DFT results

Calculations on MoCr (Pm-3m, No. 221) with MACE-MPA-0 (machine-learned potential) yield a V/N of 14 A^3/atom. With PBEsol, we obtain for AlSc2N3 (C2/m, No. 12) a V/N of 10 A^3/atom. Calculations on Bi substituting for Zr in ZrHf2Se6 (P-3m1, No. 164) (1 out of 4) with MACE-MPA-0+D3(BJ) (machine-learned potential) yield a substitutional energy of 3.9 eV. Calculations on NbN (I4_1md, No. 109) with r²SCAN yield a V/N of 11 A^3/atom. In the lab, NbN (Fm-3m) shows a volume of 10.52 Å³/atom (diffraction). With r2SCAN+SOC, we obtain for the (010) surface of Ta2Mo2AsP3 (Cm) (8.3 Å film) an electronic DOS in a window of about ±0.2 eV centered on the Fermi energy of 0.547 states/eV per atom. With PBE, we obtain for a (001) slab of C11b Al2Fe (12.7 Å thick) (remark: doubtful) a work function of 2.8 eV. With LDA, we obtain for a slab model of the (001) surface of W (approx. thickness 14 Å, Nb instead of the outermost W) an average distance from each atom to its closest neighbor of 2.704 Å, a z_max − z_min of the atomic positions of 12.43 Å and a dNN between a substituted site and the rest of the film of 2.697 Å. With PBEsol, we obtain for Ag6SiSb (Pmm2) a V/N of 17 A^3/atom.